{"formula": "W₂Cu₃Rb₃S₇", "sg": "P2₁, no. 4", "xc": "DFT (r2SCAN)", "density [g/cm3]": 4.13, "ΔE vs. competing phases [meV/atom]": 58, "cohesive energy [eV/atom]": 4.23}
{"formula": "Sc₂O₃ (scandia)", "sg": "C2/m, no. 12", "xc": "r2SCAN+rVV10", "mean atomic volume [A^3/atom]": 12, "lab value": "Sc2O3 (Ia-3): volume 11.80 Å³/atom (diffraction)"}
{"formula": "Ga₁₆PtNi₇S₃₂", "sg": "Cm, no. 8", "xc": "r2SCAN+rVV10", "elastic shear modulus [GPa]": 26, "Young's modulus (Y) [GPa]": 65}
{"formula": "Ta₂Mg₅Li₄O₁₂", "sg": "C2, no. 5", "xc": "DFT (r2SCAN)", "density [g/cm3]": 5.22, "ΔE vs. competing phases [meV/atom]": 21}
{"formula": "CoTaGe", "sg": "Pnma, no. 62", "case": "(210)-oriented surface, slab: large", "xc": "RPBE", "DFT-RPBE adsorption energy E_ads of Cl [eV]": -1.31, "ΔE_OH* (RPBE) [eV]": -0.94, "E_ads(Cl) − E_ads(OH) (RPBE) [eV]": -0.38}
{"formula": "fergusonite LaNbO4", "sg": "C2/c", "xc": "DD-r2SCANH with spin-orbit coupling", "excess of the smallest direct bandgap over the fundamental bandgap at the DD-r2SCANH level [eV]": 0.07}
{"formula": "SnTi₂B₂", "sg": "P-6m2, no. 187", "xc": "DFT (r2SCAN)", "bulk modulus B0 [GPa]": 166}
{"formula": "Ti₂CS", "sg": "P6₃/mmc, no. 194", "xc": "DFT (r2SCAN)", "formation energy from the elements [eV/atom]": -1.4}
{"formula": "TiTe₂ (titanium ditelluride)", "sg": "P-3c1, no. 165", "xc": "r2SCAN+rVV10", "formation energy from the elements [eV/atom]": -0.8, "lab value": "TiTe2 (P-3m1): formation enthalpy -50.9 kcal/mol"}
{"formula": "Y3IrPd3", "sg": "R-3", "xc": "DFT (r2SCAN)", "total magnetic moment per atom [Bohr magnetons per atom]": 0.0}
{"formula": "GaNbGe", "sg": "Cmcm, no. 63", "xc": "PBE0", "density [g/cm3]": 8.09, "ΔE vs. competing phases [meV/atom]": 25}
{"formula": "VTbSi", "sg": "P4/nmm, no. 129", "case": "(001)-oriented surface", "xc": "DFT (r2SCAN)", "γ_surf [J/m²]": 0.8}
{"formula": "VTi₄C₂N₃", "sg": "R-3m, no. 166", "case": "dilute solid solution of copper", "xc": "DFT (r2SCAN)", "ΔH_sol(Cu) [eV]": 2.49, "solution energy of Cu referenced to its chemical potential at saturation [eV]": 2.49, "Cu impurity relaxation volume Ω_rel [Å^3]": 0.3, "change in heat of solution ΔH_sol on going from the elemental reference to saturation [eV]": 0.00}
{"formula": "ZrLu₂CaSeS₅", "sg": "Cm, no. 8", "xc": "r2SCAN+rVV10", "density [g/cm3]": 4.82, "ΔE vs. competing phases [meV/atom]": 16, "cohesive energy [eV/atom]": 5.71}
{"formula": "pre-perovskite PTO", "xc": "hybrid DFT (HSE06)", "mean atomic volume [A^3/atom]": 15, "lab value": "volume 14.65 Å³/atom (293 K, diffraction)"}
{"formula": "Al₆Co₈Y₉Lu", "sg": "Pm, no. 6", "case": "(10-2)-oriented surface", "xc": "DFT (r2SCAN)", "γ_surf [J/m²]": 1.2}